C6N4 (space group P-43m) was studied in OFR2 (remark: doubtful: it includes the strain energy of another functional's geometry), where its ΔE (vs. P21/c phase) equals -351.0 meV atom⁻¹.
LaScAl₂O₆ (space group No. 164) was studied in QSGW, where its computed electronic band gap equals 6.62 eV.
Within HSE, CaCuTe2 (space group P4/mmm) (on the lattice of CaAgTe2) is found to have a D(E) averaged from about 0.2 eV below to about 0.2 eV above E_F of 0.464 states/eV per atom and an average electron speed at the Fermi level of 6.118 10⁵ m/s.
Within rev-vdW-DF2, TlOBr (space group No. 59) is found to have a bulk modulus K of 29 GPa.
Ta₃Cr₂ (space group No. 139) was studied in r²SCAN, where its volume per atom equals 15.3 Å3/atom.
Within AM05, Hf₅C₄O (space group No. 71) is found to have a D(E) averaged from about 0.2 eV below to about 0.2 eV above E_F of 0.186 states/eV per atom.
Within HSE, FrNa₂LiCu₂P₂ (space group No. 12) is found to have a computed electronic band gap of 1.36 eV.
Within GW (G₀W₀@r2SCAN), In₂O₃ (space group No. 12) ((001) plane strained biaxially by -1.5%) is found to have a computed electronic band gap of 1.83 eV. When unstrained In2O3 (Ia-3) is measured, the band gap is 2.7 eV (300 K, indirect).
AgAlS₂ (space group No. 38) was studied in DFT-LDA (remark: doubtful: it includes the strain energy of another functional's geometry), where its formation energy from the elements equals -0.67 eV atom⁻¹.
Within HSE, CdBe3S3Se (space group Pmm2) is found to have a volume per atom of 17.4 Å3/atom.
YFe₂GeP (space group No. 107) ([110] axis strained uniaxially by -1.2%) was studied in r²SCAN, where its volume per atom equals 14.6 Å3/atom.
AuCu₂GaTe₄ (space group No. 42) was studied in r²SCAN, where its cell parameter a equals 8.529 Å, its cell parameter along the b axis equals 8.555 Å, its length of lattice vector c equals 11.97 Å, its crystal density equals 6.877 g/cm^3 and its average nearest-neighbor distance ⟨d_NN⟩ equals 2.578 Å.
Within SevenNet-0 (machine-learned potential), BaNa₂GeSSe₃ (space group No. 8) ((001) plane strained biaxially by +1%) is found to have a strain-induced change in total energy of 0.665 meV atom⁻¹ and a mean in-plane normal stress in the tension-positive convention of 0.372 GPa.
BaZrS₄ (space group No. 15) was studied in GGA-PBEsol, where its volume per atom equals 29.0 Å3/atom.
AuSbO₂ (space group No. 166) was studied in DFT-LDA (remark: doubtful: it includes the strain energy of another functional's geometry), where its formation energy from the elements equals -0.73 eV atom⁻¹.
CaPb₃ (space group No. 221) was studied in r²SCAN, where its volume per atom equals 29.8 Å3/atom. In experiments on it, the volume is 29.25 Å³/atom (diffraction).
Cu2CdPbS3Te (space group Cm) was studied in r²SCAN, where its formation energy from the elements equals -0.37 eV atom⁻¹.
Within r²SCAN, Ca5Pb4Al (space group P4/mmm) is found to have a volume per atom of 28.9 Å3/atom.
Within GGA-PBEsol, SrLa₂SnO₆ (space group No. 146) ((0001) plane strained biaxially by +2%) is found to have an electron band mass of 0.54 m_0.
MoCr₃ (space group No. 63) was studied in HLE17, where its D(E) averaged from about 0.2 eV below to about 0.2 eV above E_F equals 0.901 states/eV per atom.
Within r²SCAN, VO₂(R) (moments alternating up-down-up-down) (remark: doubtful) is found to have a largest atomic spin magnetic moment of 0.779 μB and an energy relative to the ferromagnetically initialized solution of 138.2 meV per V atom.
Hf2S3Te (space group C2/m) (-1% uniaxial strain along [010]) was studied in r2SCAN+D3(BJ), where its volume per atom equals 24.3 Å3/atom.
Within SevenNet-l3i5 (machine-learned potential), Ti₆SiGe₅ (space group No. 5) is found to have a volume per atom of 16.0 Å3/atom.
UFe₆Ge₆ (space group No. 191) was studied in HSE (remark: doubtful), where its formation energy from the elements equals -0.19 eV atom⁻¹.
Au₂CdPbS₃Te (space group No. 8) was studied in HSE, where its volume per atom equals 27.0 Å3/atom.
Within DSH, CaSb₂O₄ (space group No. 139) (lattice parameters set to CaIn₂O₄ values) is found to have a computed electronic band gap of 2.58 eV.
ZnSe (space group No. 160) ((0001) plane strained biaxially by +1.5%) was studied in GGA-PBEsol, where its electron band mass equals 0.09 m_0. Experimentally, unstrained ZnSe (F-43m) has an electron mass of 0.16 m_e (298 K, density-of-states).
Ta₄AlW₅ (space group No. 123) ((100) plane strained biaxially by +2.4%) was studied in HSE, where its D(E) averaged from about 0.2 eV below to about 0.2 eV above E_F equals 0.537 states/eV per atom, its strain-induced change in total energy equals 18.99 meV atom⁻¹ and its mean in-plane normal stress in the tension-positive convention equals 7.949 GPa.
Within r²SCAN, MoNi₃ (space group No. 59) ((010) plane strained biaxially by +2.4%) is found to have a first-shell Ni bond distance (max.) of 2.616 Å and a (010) out-of-plane strain of -1.579 %.
Cd₃HgSe₄ (space group No. 160) was studied in r²SCAN, where its elastic-constant Debye temperature T_D equals 170.2 K.
Within HISS+SOC, C₃₀H₂₀OS (space group No. 2) is found to have a computed minimum direct energy gap of 2.165 eV.
A15 Nb3Si (space group Pm-3n) (-0.75% biaxial strain in the (001) plane) was studied in PET-OMat-S (machine-learned potential), where its strain-induced change in total energy equals 1.048 meV atom⁻¹ and its mean in-plane normal stress in the tension-positive convention equals -1.464 GPa.